Computed values

tetragonal barium trisulfide (BaS3) in P-42_1m / GGA-PBEsol / enthalpy of formation -1.17 eV/atom
tetragonal CdZn2Te3 in I-4m2, (1 0 0) surface plane, t_film = 4.4 Å / GGA-PBEsol / IP 5.29 eV
tetragonal PbSn4 in I-4m2, (1 0 0) surface plane, t_film = 7.0 Å / r²SCAN+SOC / mean density of states in a window of roughly ±0.2 eV centred on E_F 0.349 states/eV per atom
rhombohedral silver tantalate (AgTaO3) in R-3c, substitutional Ti impurity at the Ta site, 1 of 8 replaced / GGA-PBEsol / cell length a 5.452 angstrom / lattice parameter c 13.79 angstrom / doped-site bond distance d_avg, averaged over the 6 nearest neighbours 1.981 angstrom / ΔV/V (per-atom volumes) -1.008 %
m-hafnium dioxide / GGA-PBE / calculated largest gap near E_F 3.922 eV / calculated HOMO-LUMO gap 3.922 eV [lab value: band gap = 5.7 eV (monoclinic)]
orthorhombic tungsten diphosphide / GGA-PBE / mean density of states in a window of roughly ±0.2 eV centred on E_F 0.186 states/eV per atom
iron diantimonide (FeSb2), slab model of the (010) surface, t ≈ 10 Å, outermost Sb atoms replaced with Sn / GGA-PBE / total magnetic moment per atom 0.52 Bohr magnetons per atom
MgV2O6 in Amm2, N substituting for O (1-fold site), 1 in 24 / GGA-PBEsol / net spin magnetization integrated over the cell 1 Bohr magnetons / maximum site-projected spin moment 0.447 Bohr magnetons
1T-platinum diselenide in P-3m1, nanosheet, 3 ML / r²SCAN+D3(BJ) / cleavage energy E_cl 0.45 J/m2
hexagonal PtPb, (10-10) surface plane, t_film = 14.9 Å / GGA-PBEsol / mean nearest-neighbor separation 2.759 angstrom / film thickness (nucleus to nucleus) 13.41 angstrom / separation of the closest pair of atoms 2.704 angstrom
L10 CoNi in P4/mmm, Fe substituting for Ni, 6.25% Fe / GGA-PBEsol / cell length a 2.429 angstrom / lattice parameter c 3.528 angstrom / doped-site bond distance d_avg, averaged over the 12 nearest neighbours 2.457 angstrom / ΔV/V (per-atom volumes) 0.369 %
WGeSi in I4mm / GGA-PBEsol / mean density of states in a window of roughly ±0.4 eV centred on E_F 0.198 states/eV per atom
hieratite (potassium silicofluoride), (1 1 0) surface plane, t_film = 8.8 Å / GGA-PBE / IP 8.26 eV
Mg4CaZnCl12, sheet / GGA-PBEsol / enthalpy of formation -1.88 eV/atom
monoclinic RbH2ZnOI3 in Cc / LDA / conduction-band effective mass 0.29 m_e
tetragonal AlCu in P4/mmm / EAM (force field) (remark: doubtful: it relaxed to a cell whose proportions differ from the given one's by over 8%) / average volume per atom 12.6 Å³/atom [lab value: AlCu (C2/m): volume = 14.03 Å³/atom (diffraction)]